First-principles data

With PBEsol, we obtain for Cu4AlInS6 in Cm a bulk modulus of 86 GPa.

Calculations on Bi₂SnGa₂(101) surface in I4/mmm (7.5 Å thick) with r2SCAN yield an E_vac − EF of 4.03 eV.

Calculations on SnCd₂SiP₄(100) surface in I-4 (11.5 Å thick) with SevenNet-l3i5 (machine-learned potential) yield a surface energy of 0.65 J/m^2.

Calculations on In_Si in SnBe₂SiP₄ in I-4 (1 of 5 replaced) with HSE06 yield a ΔE_sub of 1.46 eV.

With r2SCAN, we obtain for InRh₃Mg₂(101) surface in P4/mmm (11.9 Å thick) a surface energy of 1.85 J/m^2.

Calculations on a 2D sheet of Ga₃InSe₄ in Cm (1L) with SCAN+rVV10 (remark: doubtful: it includes the strain energy of another functional's geometry) yield a formation energy of -0.55 eV per atom.

Calculations on Ru_Mn× in RuMn₂C₆N₆ in P-31m (30-site supercell) with evGW0@r²SCAN yield a calculated largest gap near EF of 3.368 eV and a calculated HOMO-LUMO energy gap ΔEHL of 3.368 eV.

Calculations on InBiS₃(001) surface in Pnma (19.5 Å thick) with HSE06 yield a calculated minimum direct energy gap of 2.597 eV. In experiments on InBiS3 (Pnma), the band gap is 1.3 eV (film, 500 nm, optical absorption).